Calculated properties

Crystal, Symmetry, Theory, Remark, top zone-centre optical mode [cm^-1], expt.
trigonal InAl5As3Bi3, P3m1, DFT (r2SCAN), without LO-TO splitting, 357, -
hexagonal WSi2, P6_222, DFT (LDA), without LO-TO splitting, 424, "WSi2 (I4/mmm): highest zone-centre phonon = 450 cm⁻¹ (film, Raman scattering)"